DFT results

1. GeSnSe4, two-dimensional (2D) nanosheet, ε_biax = +3.2% in plane: DFT-PBE (remark: doubtful) electron band mass 0.32 mₑ
2. gamma-TaNO, +1.6% [001] uniaxial strain: DFT-PBE (remark: doubtful) electron band mass 1.12 mₑ
3. strontiofluorite (strontium fluoride), +0.8% equibiaxial strain in (110): DFT-PBE electron band mass 0.51 mₑ
4. CsBi (P2_1/c), strained +2.25% in shear between [001] and [010]: DFT (r2SCAN) electron band mass 0.55 mₑ
5. rock-salt potassium chloride: PBE+SOC electron band mass 0.45 mₑ [expt.: electron mass 0.922 m_e (polaron mass, low temperature, cyclotron resonance)]
6. WMoSe3Te (Imm2): PBE+D3(BJ) (remark: doubtful) electron band mass 0.48 mₑ
7. CuBiSeCl2 (Cmcm), on the lattice of CuBiSCl2: r2SCAN+D3(BJ) electron band mass 0.42 mₑ
8. K4Cl3Br (R-3m), +3% equibiaxial strain in (0001): DFT-PBEsol electron band mass 0.42 mₑ
9. ZrO2 (Ccce), on the lattice of TiO2: SCAN electron band mass 1.09 mₑ
10. MnCa4S5 (P-6m2): DFT-PBE electron band mass 2.16 mₑ
11. WMo3Te8 (Imm2): rev-vdW-DF2 (remark: doubtful) electron band mass 0.47 mₑ
12. AlBN2 (P3m1), pressure: 8 GPa: mBJ (remark: doubtful) electron band mass 0.50 mₑ
13. YAlN2 (I4_1/amd): DFT-PBE electron band mass 0.35 mₑ
14. Tl2CO3 (C2/m), +4.5% biaxial strain in the (010) plane, other dimensions held: DFT-PBEsol (remark: doubtful) electron band mass 0.55 mₑ
15. PbWS4 (I4_1/a): DFT-PBE electron band mass 1.86 mₑ
16. Li2SrSnS4 (I-42m), -1.2% [100] uniaxial strain: DFT-PBEsol (remark: doubtful) electron band mass 0.65 mₑ
17. Mo2S3Se (P3m1), -2% [0001] uniaxial strain: GFN1-xTB (tight binding) (remark: doubtful: it relaxed to a cell whose proportions differ from the given one's by over 8%) electron band mass 0.80 mₑ
18. LiAg3O2 (Ibam), strained +1.12% in shear between [010] and [001]: DFT-PBEsol electron band mass 1.69 mₑ
19. α-Si3N4 (P31c), -2.25% biaxial strain in the (0001) plane, other dimensions held: DFT-PBEsol electron band mass 0.66 mₑ [expt.: Si3N4 (amorphous): electron mass 0.5 m_e (film, approximate value)]
20. GaAl2B3N6 (Cm), +3% [100] uniaxial strain: DFT-PBEsol electron band mass 0.59 mₑ
21. KLaSn2O6 (Fm-3m): DFT-PBE electron band mass 0.19 mₑ
22. cubic cadmium selenide (F-43m): DFT-PBE electron band mass 0.05 mₑ [expt.: CdSe (F-43m): electron mass 0.119 m_e (film, doped, 10.5 nm, 4.2 K, cyclotron resonance)]
23. LaLuAl2O6 (I-42m), +2.4% [001] uniaxial strain: DFT-PBE electron band mass 0.75 mₑ
24. ScAlO3 (scandium aluminate) (R3c): mBJ (remark: doubtful) electron band mass 3.06 mₑ
25. GaAl2Sb2As (Imm2): DFT-PBE electron band mass 0.05 mₑ
26. GaSBr (Pmmn): rev-vdW-DF2 (remark: doubtful) electron band mass 0.64 mₑ
27. NaLiTa2O6 (Cmmm): DFT-PBE electron band mass 0.44 mₑ
28. B3NP2 (P3m1): revTPSS electron band mass 0.41 mₑ
29. high tridymite (silica), -1% equibiaxial strain in (11-20): PBE+D3(BJ) electron band mass 1.06 mₑ [expt.: SiO2 (amorphous): electron mass 0.5 m_e (film, tunnelling effective mass, thermally grown thin oxide, Fowler-Nordheim tunnelling)]
30. ScGaAlN3 (I4mm), -3% biaxial strain in the (001) plane, other dimensions held: MS2 (remark: doubtful) electron band mass 0.27 mₑ
31. SrBiSbO6 (P312), pressure: 15 GPa: PBE+D3 electron band mass 0.39 mₑ
32. CsCl-type cesium bromide, pressure: 4 GPa: PBE+D3(BJ) electron band mass 0.49 mₑ